First-principles data

r2SCAN0 run on GdAgGe [P-62m] finished: Gd spin magnetic moment ms = 7.13 Bohr magnetons
r2SCAN with its own U and V run on Cu1 K2 Nb1 S4 [Fddd, no. 70], r2SCAN+rVV10 optimized structure finished: calculated electronic band gap = 2.63 eV
RPBE run on scheelite SrWO4 (remark: of the electrons alone, at long wavelengths) finished: refractive index n = 1.81, optical birefringence = 0.00477; vs measured: refractive index 1.9157 (scheelite, single crystal, at 435.8 nm, along c, minimum deviation prism)
hybrid DFT (HSE06) run on Cs1 Sb1 Se2 [P2_1/c, no. 14], r2SCAN+rVV10 optimized structure finished: calculated electronic band gap = 1.92 eV
revPBE run on Y2Fe14B [P42/mnm] finished: lattice parameter a = 8.785 Å, unit-cell parameter c = 12.010 Å; vs measured: a = 8.757, c = 12.026 Å (tetragonal)
DFT (r2SCAN) run on Bi2 Cl3 Cs3 I6 [P-3m1, no. 164] finished: lattice parameter a = 8.340 Å, unit-cell parameter c = 10.106 Å; vs measured: a = 8.244, c = 10.034 Å (trigonal layered <111> halide perovskite, 300 K, synchrotron powder XRD refinement)
DD-r2SCANH with spin-orbit coupling run on Co2 O4 Zn1 [Fd-3m, no. 227], based on the r²SCAN + U crystal structure finished: calculated electronic band gap = 3.85 eV; vs measured: Co2 O4 Zn1 (Fd-3m): band gap 1.3 eV (film, x-ray photoemission and absorption with optical spectroscopy)
r2SCAN+rVV10 run on B1 RbH finished: formation energy from the elements = -0.28 eV atom⁻¹; vs measured: formation enthalpy -52.3 kJ/mol (powder, tabulated standard enthalpy of formation)
RPBE run on B4 Ce1 [P4/mbm, no. 127] finished: lattice parameter a = 7.217 Å, unit-cell parameter c = 4.100 Å; vs measured: a = 7.21, c = 4.09 Å (D1e)
AM05 run on alpha-MnS (remark: in its own antiferromagnetic order) finished: net magnetic moment μ = 0.00 μB per atom
BLYP run on CdI2-type TiCl2 (remark: it relaxed far from the starting structure) finished: lattice parameter a = 3.669 Å, unit-cell parameter c = 11.367 Å; vs measured: a = 3.561, c = 5.875 Å
RPBE run on B2 Co3 Y1 [P6/mmm, no. 191] finished: lattice parameter a = 5.041 Å, unit-cell parameter c = 3.032 Å; vs measured: a = 5.033 Å (298 K)
DFT (LDA) run on Ba4 Li1 O12 Ta3 [P6_3mc, no. 186] finished: volume = 13.3 Å3/atom; vs measured: volume 13.91 Å³/atom (diffraction)
hybrid DFT (HSE06) run on O5 Sb2 [C2/c, no. 15] finished: calculated smallest direct gap = 2.47 eV
LAK run on filled skutterudite PrFe4P12 finished: modulus of elasticity in shear (isotropic) = 127 GPa, isotropic Young's modulus = 293 GPa, isotropic transverse contraction ratio = 0.153, C11 = 316 GPa, C12 = 53.3 GPa, C13 = 53.3 GPa
G₀W₀@HSE06 run on Ga4 S7 Sn1 [Pc, no. 7], at the r2SCAN geometry finished: calculated electronic band gap = 3.97 eV; vs measured: band gap 3.1 eV